| Crystal | Space group | Functional | Result | lab value |
|---|---|---|---|---|
| D024 Pd₃Zr | - | B3LYP | a 5.714 Å; unit cell dimension c 9.432 Å | a = 5.612, c = 9.235 Å (DO24) |
| CaSi2B2O8 | Pnma | HSE06+D3 | a 7.978 Å; b-axis lattice constant 7.692 Å; unit cell dimension c 8.722 Å | a = 8.037, b = 7.722, c = 8.757 Å (298 K, diffraction, on the paper's own axes) |
| H₃NaO₆Se₂ | P2₁/c | revTPSS | a 5.891 Å; b-axis lattice constant 5.070 Å; unit cell dimension c 11.641 Å; beta 117.66 ° | - |
| cubic SeZn | - | RPBE | a 5.808 Å | a = 5.667 Å (zinc blende, 300 K) |